DFT results

Compound, Space group, Case, Theory, Remark, Result, measured
hexagonal Cu2Pt, P-62m, -, MACE-MPA-0 (machine-learned potential), -, average volume per atom 13.7 Å3/atom, -
Li2HgSiTe4, I-42m, -, HSE06 hybrid DFT, -, calculated band-gap energy 1.61 eV, -
SnSi3, R3m, -, r2SCAN meta-GGA, -, average volume per atom 23.5 Å3/atom, -
tetragonal InTlSeCl6, I-4, on the lattice of TlInSeBr6, N12-SX, -, calculated Eg (direct) 3.672 eV, -
TiRh4, I4/mmm, -, DFT (PBEsol), -, elastic tensor component C33 379.5 GPa; elastic tensor component C44 103.2 GPa; VRH Poisson's ratio 0.338; longitudinal acoustic velocity (polycrystalline average) 5.853 km/s; transverse sound velocity vt of the polycrystalline aggregate 2.897 km/s; ΘD (elastic) 403.1 K, -
tetragonal Pd4Se, P-42_1c, +2.4% uniaxial strain along [001], LAK, -, calculated band-gap energy 0.00 eV, "unstrained Pd4Se (P-421c): band gap 0 eV (a metal, no gap)"
orthorhombic RhIrMo2, Cmmm, -, r2SCAN meta-GGA, -, electron-phonon resistivity at 300 K 7.1 micro-ohm cm, -
monoclinic GaRbBr3, C2/m, -, r2SCAN+D3(BJ)-ATM, doubtful: it includes the strain energy of another functional's geometry, heat of formation -1.57 eV atom⁻¹, -
orthorhombic Ti5Te, Cmmm, -, r2SCAN meta-GGA, -, average volume per atom 17.7 Å3/atom, -
tetragonal TaCrSr2O6, I4/m, -, WC, not the ground state, calculated band-gap energy 0.89 eV, -
orthorhombic InSc2YN4, Pmm2, +1% biaxial strain in the (010) plane, HSE06 hybrid DFT, -, calculated band-gap energy 1.77 eV, -
monoclinic GaB3As2BiSb, Cm, -, PET-OMat-S (machine-learned potential), -, Voigt–Reuss–Hill shear modulus 47.06 GPa; VRH Young's modulus 117.3 GPa; VRH Poisson's ratio 0.246; longitudinal acoustic velocity (polycrystalline average) 4.731 km/s; transverse sound velocity vt of the polycrystalline aggregate 2.745 km/s; ΘD (elastic) 337.7 K, -
rhombohedral TiZnF6, R-3, -, HSEsol, -, calculated Eg (direct) 6.447 eV, -
PtGe2, Fm-3m, -, HSE06 hybrid DFT, -, B0 132 GPa, -
orthorhombic B2NP, Pmn2_1, at 9 GPa, EV93, -, calculated band-gap energy 0.37 eV, -
rhombohedral KHF2, R-3m, -, r2SCAN+rVV10+SOC, -, average volume per atom 16.7 Å3/atom, KHF2 (I4/mcm): volume 13.68 Å³/atom (diffraction)
cubic Zn5Y, F-43m, -, MACE-MPA-0 (machine-learned potential), -, heat of formation -0.15 eV atom⁻¹, -
orthorhombic PbMn4Sr2Ge3, Amm2, -, DFT (PBEsol), -, average volume per atom 19.2 Å3/atom, -
AgInS2, P3m1, -, r2SCAN meta-GGA, without LO-TO splitting, highest Γ-point phonon frequency 335 1/cm, -
AgCNSe, Pnnm, -, r2SCAN meta-GGA, -, softest optical mode frequency at q = 0 (negative if unstable) -65.93 1/cm, -
tetragonal Ir2Ti2Eu, I4/mmm, on the lattice of CaTi2Ir2, PET-OMat-S (machine-learned potential), -, softest optical mode frequency at q = 0 (negative if unstable) 89.26 1/cm, -
monoclinic B4N3P, Cm, -, HSE06 hybrid DFT, doubtful: it includes the strain energy of another functional's geometry, heat of formation -0.66 eV atom⁻¹, -
orthorhombic AlBN2, Pmn2_1, "-1.5% biaxial strain in the (001) plane, other dimensions held", r2SCAN meta-GGA, -, calculated Eg (direct) 5.378 eV, -
Al3GaSb2Bi2, Fmm2, -2% uniaxial strain along [010], HSE06 hybrid DFT, -, calculated band-gap energy 0.71 eV, -
orthorhombic GaNa2I3, Immm, -, DFT (PBEsol), -, direction-averaged hole mass mh (harmonic mean) 0.547 m0; Voigt–Reuss–Hill shear modulus 9.01 GPa; VRH Young's modulus 23.22 GPa; VRH Poisson's ratio 0.289; longitudinal acoustic velocity (polycrystalline average) 2.709 km/s, -
SnTaNbO6, Cm, +0.5% biaxial strain in the (001) plane, DFT (PBEsol), without LO-TO splitting, highest Γ-point phonon frequency 805 1/cm, -
Au2InGaO4, P-6m2, -, r2SCAN+D3(BJ), doubtful: the gap is so narrow that the bands may be crossed or inverted, calculated Eg (direct) 1.519 eV, -
cubic Al6CuTi, Fm-3m, -, SCAN, -, density of states within about 0.2 eV of the Fermi energy 0.340 states/eV per atom, -
monoclinic PtTa5, C2/m, -, DFT (PBEsol), without LO-TO splitting, highest Γ-point phonon frequency 186 1/cm, -
orthorhombic CdZnAt4, P222_1, +3.6% shear strain between [010] and [001], r2SCAN+D3(BJ), -, total energy per atom referenced to zero strain 1.820 meV/atom; τ 0.388 GPa, -
KLaO2, R-3m, -, DFT-LDA, -, average electron effective mass 0.76 m0, -
hexagonal CuAl, P6/mmm, +2.4% uniaxial strain along [1-100], EAM (force field), without LO-TO splitting, highest Γ-point phonon frequency 378 1/cm, -